Simulation summary

SOGGA11 predicts that Cu3PS4 in P-43m has an atomic volume of 17.4 Å³/atom. In experiments on Cu3PS4 (Pmn21), the volume is 17.52 Å³/atom (diffraction). AM05 predicts that P replacing C (3-fold site) in C<sub>3</sub>Cr<sub>2</sub>Y<sub>2</sub> in C2/m (substituted fraction x = 1/12) has a DOS near E<sub>F</sub> (about ±0.4 eV) of 0.639 states/eV per atom.